First-principles data

As measured, GeO2 (P3121) has a C33 of 118 GPa (single crystal, Brillouin scattering), a C44 of 38.6 GPa (single crystal, Brillouin scattering), a longitudinal speed of sound of 4.1 km/s (α-quartz, polycrystal) and a transverse speed of sound of 2.55 km/s (α-quartz, polycrystal). As measured, GeO2 (amorphous) has a Poisson's ratio of 0.21 and a Debye temperature of 307 K (from elastic constants, sound velocities).
Q: What does PBEsol give for α-quartz germanium(IV) oxide?
A: The elastic stiffness coefficient c33 is 103.0 GPa, the elastic stiffness coefficient c44 is 31.00 GPa, the VRH Poisson's ratio is 0.235, the polycrystalline P-wave velocity is 4.059 km/s, the S-wave velocity of the polycrystalline material is 2.389 km/s and the Debye temperature derived from elastic moduli is 330.0 K.

When unstrained TiO2 (P42/mnm) is measured, the C33 is 480 GPa and the Poisson's ratio is 0.28 (296 K, purity 99.6%, sample density 4.01 g/cm3). When unstrained TiO2 (rutile, P42/mnm) is measured, the C44 is 125 GPa (single crystal, 293 K), the longitudinal speed of sound is 9.21 km/s, the transverse speed of sound is 5.15 km/s (polycrystal) and the Debye temperature is 726 K (derived from elastic constants).
Task: estimate the r²SCAN result for titanium(IV) oxide (TiO2) in P42/mnm, #136 (with the lattice vectors of SnO2).
Answer: elastic stiffness coefficient c33 266.6 GPa, elastic stiffness coefficient c44 93.73 GPa, VRH Poisson's ratio 0.182, polycrystalline P-wave velocity 7.736 km/s, S-wave velocity of the polycrystalline material 4.824 km/s and Debye temperature derived from elastic moduli 688.5 K

Q: What does HSE06 give for B2IrPdSc in I-4m2, #119 (with the lattice vectors of ScIrCoB2)?
A: The elastic stiffness coefficient c33 is 510.4 GPa, the elastic stiffness coefficient c44 is 162.5 GPa, the VRH Poisson's ratio is 0.278, the polycrystalline P-wave velocity is 7.162 km/s, the S-wave velocity of the polycrystalline material is 3.970 km/s and the Debye temperature derived from elastic moduli is 588.4 K.

Task: estimate the LDA result for BiCd2Cs2P in P4mm, #99.
Answer: elastic stiffness coefficient c33 41.37 GPa, elastic stiffness coefficient c44 10.17 GPa, VRH Poisson's ratio 0.273, polycrystalline P-wave velocity 2.745 km/s, S-wave velocity of the polycrystalline material 1.534 km/s and Debye temperature derived from elastic moduli 162.5 K

Q: What does r²SCAN give for BCTa4 in P4/mbm, #127?
A: The elastic stiffness coefficient c33 is 450.7 GPa, the elastic stiffness coefficient c44 is 151.9 GPa, the VRH Poisson's ratio is 0.235, the polycrystalline P-wave velocity is 5.650 km/s, the S-wave velocity of the polycrystalline material is 3.326 km/s and the Debye temperature derived from elastic moduli is 463.8 K.

Task: estimate the HSE12s result for WRu4 in I4/m.
Answer: elastic stiffness coefficient c33 505.6 GPa, elastic stiffness coefficient c44 238.0 GPa, VRH Poisson's ratio 0.282, polycrystalline P-wave velocity 6.484 km/s, S-wave velocity of the polycrystalline material 3.572 km/s and Debye temperature derived from elastic moduli 495.8 K

Task: estimate the r²SCAN result for Mo2CrTaN4 in P-3m1 (on the lattice of Mo2CrRuN4).
Answer: elastic stiffness coefficient c33 868.2 GPa, elastic stiffness coefficient c44 254.0 GPa, VRH Poisson's ratio 0.253, polycrystalline P-wave velocity 8.268 km/s, S-wave velocity of the polycrystalline material 4.756 km/s and Debye temperature derived from elastic moduli 742.4 K

Q: What does r²SCAN give for MgLuNi2P2 in P-3m1?
A: The elastic stiffness coefficient c33 is 118.3 GPa, the elastic stiffness coefficient c44 is 33.58 GPa, the VRH Poisson's ratio is 0.311, the polycrystalline P-wave velocity is 5.109 km/s, the S-wave velocity of the polycrystalline material is 2.674 km/s and the Debye temperature derived from elastic moduli is 359.1 K.

Q: What does PBEsol give for CuSb3Ti2 in P-4m2, #115?
A: The elastic stiffness coefficient c33 is 179.3 GPa, the elastic stiffness coefficient c44 is 52.65 GPa, the VRH Poisson's ratio is 0.267, the polycrystalline P-wave velocity is 4.929 km/s, the S-wave velocity of the polycrystalline material is 2.778 km/s and the Debye temperature derived from elastic moduli is 343.9 K.

Task: estimate the r²SCAN result for CoNi2Sn3 in P-3m1, #164.
Answer: elastic stiffness coefficient c33 146.8 GPa, elastic stiffness coefficient c44 23.20 GPa, VRH Poisson's ratio 0.447, polycrystalline P-wave velocity 3.970 km/s, S-wave velocity of the polycrystalline material 1.232 km/s and Debye temperature derived from elastic moduli 167.7 K

Task: estimate the LDA result for AgAlTi in P63/mmc, #194.
Answer: elastic stiffness coefficient c33 199.6 GPa, elastic stiffness coefficient c44 54.70 GPa, VRH Poisson's ratio 0.291, polycrystalline P-wave velocity 5.876 km/s, S-wave velocity of the polycrystalline material 3.192 km/s and Debye temperature derived from elastic moduli 423.7 K

Task: estimate the PBEsol result for AuCo3Sn6 in R-3m, #166.
Answer: elastic stiffness coefficient c33 174.5 GPa, elastic stiffness coefficient c44 60.28 GPa, VRH Poisson's ratio 0.313, polycrystalline P-wave velocity 4.293 km/s, S-wave velocity of the polycrystalline material 2.238 km/s and Debye temperature derived from elastic moduli 279.1 K

Task: estimate the r²SCAN result for Ru2PtNiN in P4/mmm (at 10 GPa).
Answer: elastic stiffness coefficient c33 454.4 GPa, elastic stiffness coefficient c44 102.2 GPa, VRH Poisson's ratio 0.342, polycrystalline P-wave velocity 6.058 km/s, S-wave velocity of the polycrystalline material 2.968 km/s and Debye temperature derived from elastic moduli 436.5 K

Q: What does r²SCAN give for Hf3MgPt2 in P4/mmm, #123?
A: The elastic stiffness coefficient c33 is 174.5 GPa, the elastic stiffness coefficient c44 is 49.17 GPa, the VRH Poisson's ratio is 0.358, the polycrystalline P-wave velocity is 3.768 km/s, the S-wave velocity of the polycrystalline material is 1.772 km/s and the Debye temperature derived from elastic moduli is 223.6 K.

Task: estimate the PBEsol result for Cu2LaSi2Y in P-3m1, #164.
Answer: elastic stiffness coefficient c33 111.9 GPa, elastic stiffness coefficient c44 64.48 GPa, VRH Poisson's ratio 0.249, polycrystalline P-wave velocity 5.439 km/s, S-wave velocity of the polycrystalline material 3.144 km/s and Debye temperature derived from elastic moduli 387.6 K

Q: What does PBEsol give for SrMgZnSi2 in P42/mmc?
A: The elastic stiffness coefficient c33 is 109.9 GPa, the elastic stiffness coefficient c44 is 41.34 GPa, the VRH Poisson's ratio is 0.235, the polycrystalline P-wave velocity is 5.452 km/s, the S-wave velocity of the polycrystalline material is 3.211 km/s and the Debye temperature derived from elastic moduli is 388.4 K.

Task: estimate the rVV10 result for ordered GaTe0.5Se0.25S0.25 in R3m, #160.
Answer: elastic stiffness coefficient c33 35.59 GPa, elastic stiffness coefficient c44 10.20 GPa and VRH Poisson's ratio 0.262

Task: estimate the rVV10 result for SbI3 in P-31m.
Answer: elastic stiffness coefficient c33 22.57 GPa, elastic stiffness coefficient c44 5.41 GPa and VRH Poisson's ratio 0.290

Q: What does PBEsol give for Cu8Ga in I4/mmm, #139?
A: The elastic stiffness coefficient c33 is 197.3 GPa, the elastic stiffness coefficient c44 is 83.18 GPa, the VRH Poisson's ratio is 0.352, the polycrystalline P-wave velocity is 5.025 km/s, the S-wave velocity of the polycrystalline material is 2.399 km/s and the Debye temperature derived from elastic moduli is 354.6 K.

Q: What does HSE12s give for LuTi3N4 in P63/mmc?
A: The elastic stiffness coefficient c33 is 555.4 GPa, the elastic stiffness coefficient c44 is 197.7 GPa, the VRH Poisson's ratio is 0.220, the polycrystalline P-wave velocity is 8.393 km/s, the S-wave velocity of the polycrystalline material is 5.030 km/s and the Debye temperature derived from elastic moduli is 767.2 K.

Q: What does PBEsol give for Pd2Si2Sr in P4/nmm, #129?
A: The elastic stiffness coefficient c33 is 154.0 GPa, the elastic stiffness coefficient c44 is 55.12 GPa, the VRH Poisson's ratio is 0.333, the polycrystalline P-wave velocity is 4.952 km/s, the S-wave velocity of the polycrystalline material is 2.479 km/s and the Debye temperature derived from elastic moduli is 315.6 K.

Q: What does N12 give for ordered Mg0.5Cd0.5BeTe2 in P3m1, #156?
A: The elastic stiffness coefficient c33 is 99.25 GPa, the elastic stiffness coefficient c44 is 12.38 GPa, the VRH Poisson's ratio is 0.305, the polycrystalline P-wave velocity is 3.623 km/s, the S-wave velocity of the polycrystalline material is 1.918 km/s and the Debye temperature derived from elastic moduli is 211.1 K.

Task: estimate the PBEsol result for Sc2BiSbO6 in R3.
Answer: elastic stiffness coefficient c33 92.84 GPa, elastic stiffness coefficient c44 31.61 GPa, VRH Poisson's ratio 0.268, polycrystalline P-wave velocity 4.308 km/s, S-wave velocity of the polycrystalline material 2.425 km/s and Debye temperature derived from elastic moduli 335.7 K

Q: What does N12 give for BiPbRb in P63mc, #186?
A: The elastic stiffness coefficient c33 is 21.52 GPa, the elastic stiffness coefficient c44 is 9.56 GPa, the VRH Poisson's ratio is 0.272, the polycrystalline P-wave velocity is 2.052 km/s, the S-wave velocity of the polycrystalline material is 1.148 km/s and the Debye temperature derived from elastic moduli is 108.3 K.